First-principles data

## LiOH·3H2O [Cc]
r2SCAN+D4 results
average volume per atom: 8.1 A^3/atom

## RbCuPd<sub>2</sub>S<sub>4</sub> [C2/m, #12]
r²SCAN results
average volume per atom: 25.1 A^3/atom

## LiTiRuO<sub>4</sub> [Imm2, #44]
r²SCAN results
average volume per atom: 10.2 A^3/atom

## PtPoO<sub>4</sub> [P2<sub>1</sub>/c, #14]
r2SCAN+rVV10 results
average volume per atom: 12.0 A^3/atom

## BaSO<sub>4</sub> [P2<sub>1</sub>/c, #14]
HSE06 results
average volume per atom: 15.4 A^3/atom
experiment: BaSO4 (Pnma): volume = 14.45 Å³/atom (diffraction)

## La<sub>2</sub>Se<sub>2</sub>S [Pnma, #62]
HSE06 results
average volume per atom: 27.0 A^3/atom

## LiCuGe [Amm2, #38]
r²SCAN results
average volume per atom: 13.9 A^3/atom

## PrBO<sub>3</sub> [Pna2<sub>1</sub>, #33]
PBE results
average volume per atom: 12.5 A^3/atom

## KTl<sub>2</sub>MnCl<sub>5</sub> [P4/mmm, #123]
r2SCAN+rVV10 results
average volume per atom: 28.8 A^3/atom

## spinel Mg<sub>2</sub>GeO<sub>4</sub>
r2SCAN+rVV10 results
average volume per atom: 9.9 A^3/atom
experiment: volume = 10.01 Å³/atom (diffraction)

## K2AgAuS2 [Pmma]
r²SCAN results
average volume per atom: 27.1 A^3/atom

## CaN<sub>2</sub> [I4/mmm, #139]
PBE results
average volume per atom: 13.0 A^3/atom